First-principles data

r²SCAN predicts that CaHg8 (100) (space group I4/mmm) has a surface energy of 0.35 J/m2. r²SCAN predicts that Fe2Al3 (space group I4/mmm) has a bulk modulus of 124 GPa. r²SCAN predicts that V2Mn4Al3 (01-12) (space group P-3m1) has a surface energy of 1.96 J/m2. spin-polarised G0W0@HSE06 predicts that delafossite cuprous ferrite has a margin from the conduction edge up to the lowest empty d level by G0W0 from HSE06 of 0.00 eV. r2SCAN+DMFT at 600 K, paramagnetic gives Ba3Ru2O9 (space group R-3c) a paramagnet's largest lasting local moment along one axis by DMFT of 0.98 μB and a paramagnet's gap by DMFT of 0.0 eV. r²SCAN predicts that YTi2Ga4 (space group I4/mmm) has a volume of 17.7 Å³/atom. In the lab, it shows a volume of 17.65 Å³/atom (diffraction). r2SCAN+DMFT at 600 K with a fixed double counting, paramagnetic predicts that La3Mg3Ni2 (space group C2/m) has a paramagnet's gap by DMFT of 0.0 eV, a mass enhancement by DMFT of 1.03, an electronic heat capacity coefficient γ by DMFT, per formula unit of 14.0 mJ/(mol K²), a largest instantaneous local moment along one axis by DMFT of 0.94 μB and a paramagnet's largest lasting local moment along one axis by DMFT of 0.05 μB. r²SCAN predicts that Zn3CrN4 (space group Pmn21) has a density of 5.60 g/cm³, an energy above competing phases of -36 meV/atom and a cohesive energy of 3.65 eV/atom. PBEsol+DMFT at 600 K with a fixed double counting, paramagnetic predicts that La5Ir2 (space group C2/c) has a paramagnet's gap by DMFT of 0.0 eV, a mass enhancement by DMFT of 1.01, an electronic heat capacity coefficient γ by DMFT, per formula unit of 18.3 mJ/(mol K²), a largest instantaneous local moment along one axis by DMFT of 1.29 μB and a paramagnet's largest lasting local moment along one axis by DMFT of 0.04 μB. anisotropic Eliashberg theory in r2SCAN gives Ti2GaN MAX phase a superconducting temperature by anisotropic Eliashberg theory in r2SCAN of 0.0 K. r²SCAN predicts that La2PtGe3 (space group P6/mmm) has a formation energy of -1.06 eV/atom. r²SCAN predicts that CaLa2Ag4Al7 (space group Immm) has a bulk modulus of 76 GPa.